Calculated properties

According to DFT (PBEsol), a neutral Br vacancy in rhombohedral RbCs3Br2I2 (space group No. 166) (32-atom supercell) has a total spin magnetic moment of the cell of 0.991 μB and a maximum site-projected spin moment of 0.017 μB.
At the DFT (PBEsol) level, tetragonal Ni2B (space group No. 140) shows a formation energy from the elements of -0.34 eV/atom. As measured, it has a formation enthalpy of -63.8 kJ/mol, or -0.22 eV/atom (tetragonal, 298 K).
At the r2SCAN meta-GGA level, rhombohedral Ge4Te3Se (space group No. 160) shows an atomic volume of 27.0 Å³ per atom.
At the PBE+D3(BJ) level, a sheet of 1T-HfSe2 (space group P-3m1) (2 layers) shows a cleavage energy of 0.45 J/m2.
At the DFT (PBEsol) level, trigonal Ca2SbCl (space group No. 156) (remark: doubtful) shows an orientationally averaged effective hole mass (harmonic average) of 0.786 mₑ.
According to DFT (PBEsol), AuCu3-type YIn3 (space group Pm-3m) has a density of electronic states g(E) within roughly 0.4 eV on either side of the Fermi level of 0.432 states/eV per atom.
At the PBE+D3(BJ) level, a neutral In-on-Ga antisite (site 2 of 5) in InGa5Te6 (space group Cm) (36-atom cell) shows an average outward displacement of the defect's nearest neighbors of 0.134 Å and a max. displacement of host atoms of 0.201 Å.
According to r2SCAN meta-GGA, orthorhombic WHfO5 (space group No. 26) has a lattice parameter a of 3.560 Å, a c of 6.088 Å, a density of 6.448 g/cc, an average nearest-neighbor distance of 1.847 Å and a mean interatomic distance between hafnium and its 4 nearest neighbouring atoms of 1.963 Å.
At the rSCAN level, the (0001) facet of trigonal Te (space group No. 152) (d_slab = 9.9 Å) shows a work function φ of 4.67 eV. In the lab, Te (P3121) shows a work function of 4.95 eV.
At the PBE0@PBE level, the (010) facet of monoclinic ZrS2 (space group No. 14) (d_slab = 12.7 Å) shows an E_vac − E_CBM of 2.57 eV.
At the r2SCAN+rVV10 level, a P-for-S substitution (site 4 of 5) in 15R-ZnS (1 of 20 replaced) (remark: doubtful: it includes the strain energy of another functional's geometry) shows a ΔE_sub of 2.68 eV.
According to r2SCAN+rVV10, GeBiSbTe4 (space group Pm) (remark: doubtful: the gap is so narrow that the bands may be inverted) has an orientationally averaged effective hole mass (harmonic average) of 0.314 mₑ.
According to MACE-MPA-0 (machine-learned potential), monoclinic Ge3SiO8 (space group No. 10) has a VRH shear modulus G of 145.4 GPa, a Young's modulus (Voigt–Reuss–Hill average) of 357.9 GPa, a Hill-averaged Poisson ratio of 0.231, an aggregate compressional wave velocity VP of 8.639 km/s, a polycrystalline transverse sound velocity of 5.110 km/s and a Debye temperature ΘD from the average sound velocity of 801.5 K.
According to revPBE, a free-standing 2D crystal of TlF has an ionization energy of 5.64 eV.
According to DFT (PBE), a neutral Nb vacancy in cubic Laves phase Co2Nb (24-atom supercell) (remark: doubtful) has a total spin magnetic moment of the cell of 3.391 μB.
According to vdW-DF-cx, the (110) surface of InCo (space group Pm-3m) (13.0 Å film) (remark: doubtful) has a density of electronic states g(E) within roughly 0.2 eV on either side of the Fermi level of 0.821 states/eV per atom and a spin polarisation of the electronic states near the Fermi level of -20.86 %.
At the DFT (PBE) level, the (100) facet of orthorhombic In5P3As2 (space group No. 44) (d_slab = 4.3 Å) shows a calculated bandgap energy of 1.71 eV. Experiment gives In5P3As2 (alloy, F-43m) a band gap of 0.93 eV (film, 4 K, photoluminescence).
According to SevenNet-l3i5 (machine-learned potential), the (010) facet of monoclinic NbTaO5 (space group No. 8) (d_slab = 9.6 Å) has a surface energy γ of 0.75 J/m2.
At the r2SCAN meta-GGA level, the (001) facet of anatase HfO2 (space group No. 141) (d_slab = 10.5 Å) shows an E_vac − E_CBM of 2.00 eV. Measurements on HfO2 (phase not stated) find an electron affinity of 2.7 eV.
At the RPBE level, InAlO3 (space group R3c) (remark: doubtful: it includes the strain energy of another functional's geometry) shows a formation energy from the elements of -1.99 eV/atom.
At the rigid-ion Morse (force field) level, the (001) surface of rutile SnO2 (space group P42/mnm) (4.8 Å film) shows a surface energy γ of 2.68 J/m2.
According to DFT (PBEsol), a free-standing 2D crystal of orthorhombic MoWSe2Te2 (space group No. 31) (2 ML) has a calculated bandgap energy of 0.00 eV.
At the DFT (PBE) level, Li3PS2Se2 (space group Fmm2) shows a softest optical mode frequency at q = 0 (negative if unstable) of 70.85 cm⁻¹.
At the DFT-LDA level, a neutral Zn vacancy in rhombohedral ZnMgO2 (space group No. 166) (52-atom supercell) (remark: doubtful) shows a total spin magnetic moment of the cell of 1.921 μB.